Ti3NiAl2O (Fd-3m): theory against experiment

### Volume
| source | value | notes |
|---|---|---|
| r²SCAN | 12.95 Å³/atom | calculated |
| experiment | 13.16 Å³/atom | diffraction |